Computed values

According to PET-MAD-S 1.6 (machine-learned potential), NbMoCr$_3$C$_2$ (Cm, monoclinic) (+2% [001] uniaxial strain) has a volume per atom of 10.9 Å³/atom.
According to r2SCAN, Ba3V2O8 (R-3m) (+1% uniaxial strain along [1-100]) has a volume per atom of 16.0 Å³/atom. Experimentally, unstrained Ba3V2O8 (R-3m) has a volume of 15.88 Å³/atom (diffraction).
At the r2SCAN level, Ca$_3$MgGe$_6$ (Pm, monoclinic) shows a volume per atom of 26.5 Å³/atom.
According to r2SCAN, In$_6$AlAs$_5$Sb$_2$ (R3m, rhombohedral) has a volume per atom of 29.5 Å³/atom.
At the PBEsol level, LaCoInGaBi (P1, triclinic) shows a volume per atom of 23.7 Å³/atom.
According to PBEsol, NpI$_3$ (P6$_3$/m, hexagonal) (remark: not the ground state) has a volume per atom of 35.8 Å³/atom.
At the rMS-RPBEl level, Hf4Pt3Au (Pm) shows a volume per atom of 18.7 Å³/atom.
At the SevenNet-0 (machine-learned potential) level, SrFe$_2$Se$_4$ (I4/m, tetragonal) (+1.6% biaxial strain parallel to (001)) shows a volume per atom of 24.5 Å³/atom.
According to PET-OMat-S (machine-learned potential), CrTe2F (R-3m) has a volume per atom of 28.5 Å³/atom.
At the PBEsol level, CdMoN$_2$ (P6$_3$mc, hexagonal) (-1% [0001] uniaxial strain) shows a volume per atom of 11.7 Å³/atom.
According to PET-OMat-S (machine-learned potential), CoSn (C2/m, monoclinic) has a volume per atom of 16.6 Å³/atom.
At the r2SCAN level, Ba2GeTe4 (P21/m) shows a volume per atom of 38.9 Å³/atom.
According to optB86b-vdW, Sn$_2$MnTe$_4$ (C2/m, monoclinic) (parallel spin configuration) has a volume per atom of 29.9 Å³/atom.
At the SCAN+rVV10 level, Na$_2$Hg$_2$CaBi$_2$ (R$\bar{3}$m, rhombohedral) shows a volume per atom of 28.8 Å³/atom.
At the r2SCAN level, Mg2CdPbSeTe3 (Pm) shows a volume per atom of 34.0 Å³/atom.
According to PET-OMat-S (machine-learned potential), Pt$_6$Cu$_8$SnPb (P$\bar{1}$, triclinic) (-1.5% biaxial strain parallel to (001)) has a volume per atom of 14.5 Å³/atom.
According to rMS-RPBEl, TiRu$_2$Ni (P4/mmm, tetragonal) has a volume per atom of 13.2 Å³/atom.
At the r2SCAN level, VGe$_2$ (P6$_2$22, hexagonal) (+3.6% biaxial strain parallel to (11$\bar{2}$0)) shows a volume per atom of 15.2 Å³/atom.
According to HISS, Ti$_2$CoSb (P2$_1$/m, monoclinic) has a volume per atom of 16.6 Å³/atom.
According to vdW-DF-cx, BaRuN$_3$ (C2/m, monoclinic) has a volume per atom of 19.5 Å³/atom.
According to HSEsol, Rh$_5$Pt (Cmmm, orthorhombic) has a volume per atom of 13.4 Å³/atom.
According to PBEsol, ordered ZnS$_{0.25}$Se$_{0.75}$ (Amm2, orthorhombic) (-1.5% [010] uniaxial strain) has a volume per atom of 21.5 Å³/atom.
At the PBEsol level, Ti$_7$Sn$_4$ (R$\bar{3}$m, rhombohedral) shows a volume per atom of 18.4 Å³/atom.
According to PBEsol, Co4Al3Ge (Pmmm) (-1% uniaxial strain along [001]) has a volume per atom of 11.3 Å³/atom.
According to HSE06, ScPt$_2$Ni (I4/mmm, tetragonal) (remark: doubtful) has a volume per atom of 15.2 Å³/atom.
According to r2SCAN, Mg$_3$HfTi$_2$Ag$_6$ (Cmmm, orthorhombic) has a volume per atom of 18.0 Å³/atom.
According to r2SCAN, ZnMgAsO$_4$F (C2/c, monoclinic) has a volume per atom of 11.2 Å³/atom.
At the EAM (force field) level, TaMo3 (Immm) (+1% uniaxial strain along [001]) shows a volume per atom of 16.2 Å³/atom.
According to r2SCAN+rVV10, W3S2Se4 (P3m1) (+1% uniaxial strain along [11-20]) has a volume per atom of 20.5 Å³/atom.
According to PET-OMAD-S (machine-learned potential), AgAlZrSe4 (I-4) has a volume per atom of 26.8 Å³/atom.
According to HSE12s, TiIr$_2$Ga (I4/mmm, tetragonal) has a volume per atom of 14.1 Å³/atom.
According to HSE06, TaAs (I4$_1$md, tetragonal) (-1% [100] uniaxial strain) has a volume per atom of 17.1 Å³/atom.